compound & space group & system & method & remark & result & experimental value \\
\hline
rhombohedral InGa₆P₅As₂ & R3m & - & rMS-RPBEl & doubtful: it includes the strain energy of another functional's geometry & formation enthalpy -0.32 eV per atom & - \\
hexagonal PCl₃ & P6₃ & - & r2SCAN+D3(BJ) & - & lowest optical-branch frequency at the BZ center (negative for an imaginary mode) 46.17 cm^-1 & - \\
SrMgZn2Ge2 & C2/m & - & PBEsol & - & mean atomic volume 20.2 Å³ per atom & - \\
tetragonal Fr₂GeCl₄ & I4/mmm & - & HISS & - & bulk elastic modulus 19 GPa & - \\
tetragonal Nb₅Fe & P4/mmm & - & HSEsol & - & DOS within ~0.2 eV of E_F 0.828 states/eV per atom; spin polarization near the Fermi level 4.16 %; largest on-site spin moment 2.726 Bohr magnetons & - \\
tetragonal HfTiAuCu & P4mm & - & r2SCAN+rVV10 & - & mean atomic volume 16.5 Å³ per atom & - \\
Nb5Zn & P-62m & - & PET-MAD-S 1.6 (machine-learned potential) & - & elastic tensor component C11 -897.9 GPa; elastic tensor component C12 1216 GPa; elastic tensor component C13 97.49 GPa; elastic tensor component C33 215.4 GPa; elastic tensor component C44 17.05 GPa & - \\
tetragonal TaV₂Ga & P4/mmm & - & PBEsol & - & DOS within ~0.2 eV of E_F 0.742 states/eV per atom; avg. Fermi velocity v_F 2.629 10⁵ m/s; modulus of rigidity (Hill average) 87.12 GPa; polycrystalline Young's modulus (Hill) 225.9 GPa; elastic tensor component C11 290.5 GPa; elastic tensor component C12 152.6 GPa & - \\
AlN & F-43m & +1.5% uniaxial strain along [111] & PET-OMat-S (machine-learned potential) & - & isotropic average of the lattice thermal conductivity tensor at 300 K 252.4 W/m·K; lattice contribution to the thermal conductivity normal to the c axis at 300 K 256.6 W/m·K; phonon thermal conductivity along the c-axis at 300 K 244.1 W/m·K; average κ_L at 300 K (isotopically pure) 252.8 W/m·K & unstrained AlN (P63mc): thermal conductivity = 285 W/(m K) (295 K), thermal conductivity = 285 W/(m K) (300 K) \\
hexagonal MgHg₂Se₃ & P6₃mc & - & rSCAN & - & formation enthalpy -0.64 eV per atom & - \\
Cs3TlCl4 & I4/mmm & - & PBEsol & - & m_e* 0.75 m_0 & - \\
Li2Nb2Se3Te & P3m1 & - & PBEsol & - & m_h* (harmonic average over directions) 0.710 m_0; modulus of rigidity (Hill average) 46.27 GPa; polycrystalline Young's modulus (Hill) 113.0 GPa; elastic tensor component C11 149.7 GPa; elastic tensor component C12 37.58 GPa & - \\
orthorhombic Mn₃Co₄Ru₂Bi₃ & Imm2 & - & PBEsol & - & formation enthalpy 0.30 eV per atom & - \\
tetragonal ordered Mg₀.₈Zn₀.₂O & I4/mmm & - & r2SCAN & - & unit-cell parameter a 2.980 angstrom; c-axis length 21.06 angstrom; mass per unit volume 4.309 g/cm^3; avg. NN distance r_NN 2.096 angstrom; minimum first-shell coordination distance d_min of Zn 2.107 angstrom; maximum distance from Zn to its first-shell neighbors 2.136 angstrom & - \\
orthorhombic ordered Zn₀.₅Cd₀.₂₅Hg₀.₂₅S₀.₇₅Se₀.₂₅ & Amm2 & biaxially strained by +0.75% in the (100) plane & PBEsol & - & mean atomic volume 22.9 Å³ per atom & - \\
hexagonal HfSe & P6₃/mmc & in the TiSe lattice & HSE06 & - & lowest optical-branch frequency at the BZ center (negative for an imaginary mode) 160.1 cm^-1 & - \\
trigonal ordered SnSSe₀.₅Te₀.₅ & P3m1 & -0.5% [1-100] uniaxial strain & r2SCAN+D3(BJ) & - & mean transverse normal strain 0.154 % & - \\
tetragonal MgSeO₄ & I-4 & - & MS0 & - & m_e* 0.68 m_0 & - \\
tetragonal BiCuOS & P4/nmm & - & HSE06 & - & formation enthalpy -0.71 eV per atom & - \\
rhombohedral Na₂SrPbCl₆ & R3 & +3.38% [11-20]/[1-100] shear strain & PET-OMat-S (machine-learned potential) & - & total energy per atom referenced to zero strain 0.862 meV per atom; shearing stress 0.264 GPa & - \\
rhombohedral In₂Ga₅N₇ & R3m & - & PBEsol & - & formation enthalpy -0.35 eV per atom & - \\
orthorhombic ZrTi₂O & Cmmm & - & LDA & - & mean atomic volume 14.0 Å³ per atom & - \\
tetragonal TiCo₂Pt & P4/mmm & biaxially strained by -2.25% in the (001) plane & EAM (force field) & doubtful: it relaxed to a cell whose proportions differ from the given one's by over 8%; without LO-TO splitting & highest Γ-point phonon frequency 306 cm^-1 & - \\
monoclinic ScAlO₃ & P2₁/m & - & SCAN0 & - & calculated band gap 7.80 eV & - \\